Simulation summary

Task: estimate the PBE result for trigonal CoAuCu [P3m1].
Answer: D$_{calc}$ 12.66 g/cc, avg. NN distance r$_{NN}$ 2.588 Å, cell length a 2.733 Å, lattice constant c 12.96 Å and average nearest-neighbor distance at the 12-coordinate Au site 2.744 Å

Q: What does PBEsol give for Hf2SrBaO6 [P4/mmm]?
A: The conduction-band effective mass is 0.46 m0.

Q: What does PBE0@PBE give for PbCd2SSe2 [Imm2]?
A: The calculated band gap is 2.9 eV.

Q: What does PBE0 give for hexagonal WSSe [P-6m2] ((0001) plane strained biaxially by -3%, remaining dimensions unchanged)?
A: The calculated smallest direct gap is 2.756 eV.
Experiment gives WSSe (alloy, P63/mmc) an optical gap of 1.77 eV (1 layer, micro-photoluminescence peak).

Q: What does PBE give for NiIn4 [Ccce] (-1% biaxial strain in the (001) plane)?
A: The cell length a is 6.199 Å, the b-axis length is 12.07 Å, the lattice constant c is 6.203 Å, the D$_{calc}$ is 7.409 g/cc, the avg. NN distance r$_{NN}$ is 2.693 Å and the minimum distance from In to its nearest neighbors is 2.693 Å.

Q: What does SCAN give for Pu2C3-type La$_2$C$_3$ (remark: doubtful: it includes the strain energy of another functional's geometry)?
A: The formation energy is -0.3 eV per atom.

Task: estimate the revPBE+D3 result for rhombohedral Ga$_7$P$_5$As$_2$ [R3m] (under biaxial strain of -1.5% in the (10-10) plane).
Answer: V/N 21 Å³ per atom

Task: estimate the RPBE result for rhombohedral SnGeTe$_2$ [R3m].
Answer: V/N 33 Å³ per atom

Task: estimate the PET-MAD-S 1.6 (machine-learned potential) result for tetragonal Ta$_2$PbSiGe$_4$ [P-42m] (under biaxial strain of +1% in the (001) plane).
Answer: energy difference ΔE with respect to the unstrained lattice 0.715 meV per atom and ⟨σ$_∥$⟩ (tension positive) 0.416 GPa

Task: estimate the r²SCAN+D4 result for fluorite CdF$_2$.
Answer: V/N 13 Å³ per atom
Experiment gives it a volume of 13.03 Å³/atom (diffraction).

Task: estimate the PBEsol result for monoclinic TiVCo$_2$Si$_2$ [P2$_1$/m].
Answer: calculated band gap 0.0 eV

Task: estimate the rev-vdW-DF2 result for Sn3SO6 [Cmcm] (remark: doubtful).
Answer: hole effective mass (harmonic mean over directions) 5.551 m0